Computed values

At the TM level, rhombohedral KNbO3 (space group R3m) (+0.75% uniaxial strain along [1-100]) (remark: doubtful: the cells may differ in a second way, such as a distortion that only some of them made, so their differences needn't come from the stated change) shows an average volume per atom of 13 Å^3/atom. In experiments on unstrained KNbO3 (P4mm), the volume is 12.98 Å³/atom (diffraction).

At the HSE12 level, cubic Laves phase TiCo$_2$ shows a calculated E$_{gap}$ of 0.0 eV.

According to revTPSS, VPd$_2$Pt (space group P4/mmm) has a DOS near E$_F$ (about ±0.2 eV) of 0.940 states/eV per atom, an average band velocity magnitude at E$_F$ of 2.549 10⁵ m/s, a spin polarisation near the Fermi level of 79.24 % and a max. atomic spin moment m$_s$ of 1.316 μB.

At the HSE06+BSE level, CaZrHf2O7 (space group C2) shows an electron–hole binding energy of the lowest direct excitonic state of 0.969 eV, an E$_X$ (lowest bright state) of 5.427 eV and a RI at 589 nm (incl. excitons) of 2.014.

At the r²SCAN level, Sr$_4$ZrPb$_3$O$_{12}$ (space group P$\bar{1}$) (+1.6% biaxial strain in the (010) plane) shows a longest center-to-vertex distance in the Sr coordination polyhedron of 3.013 Å and a strain perpendicular to the (010) plane of -1.364 %.

According to LDA, rhombohedral NaCO3 (space group R-3c, #167) has a DOS near E$_F$ (about ±0.2 eV) of 0.787 states/eV per atom.

At the HSE06 level, CaCu5-type SrPt$_5$ (-2.4% biaxial strain in the (10-10) plane) shows a DOS near E$_F$ (about ±0.2 eV) of 0.466 states/eV per atom, a ΔE vs. the undeformed cell of 22.28 meV/atom and a mean in-plane stress σ$_∥$ (positive = tensile) of -8.129 GPa.

According to r²SCAN, NaCaCO$_3$F (space group P$\bar{6}$m2) has an average volume per atom of 13 Å^3/atom.

At the GGA-PBEsol level, Rb3ClBr2 (space group P-3m1) shows a bulk modulus of 15 GPa.

At the GGA-PBEsol level, Ag$_4$Sn$_2$S$_2$Te$_3$Se (space group P1) shows a Hill-averaged shear modulus G$_H$ of 13.02 GPa, a modulus of elasticity (Hill average) of 35.88 GPa, an ω$_{max}$(Γ) of the simulation cell of 276.4 cm^-1, an energy relative to the composition-weighted average of Ag$_2$SnSSe$_2$ and Ag$_2$SnSTe$_2$ in their Cmc21 forms of 2.393 meV/atom, a VRH Poisson's ratio of 0.378 and a polycrystalline longitudinal sound velocity of 3.361 km/s.

At the r²SCAN+rVV10 level, boron nitride (BN) (space group P$\bar{6}$m2) (-4.5% uniaxial strain along [1-100]) shows a minimum optical phonon frequency ω$_{min}$ at the Γ point (imaginary modes negative) of 43.75 cm^-1.

At the r²SCAN+rVV10 level, rhombohedral NiF3 (space group R-3c) shows an average volume per atom of 10 Å^3/atom.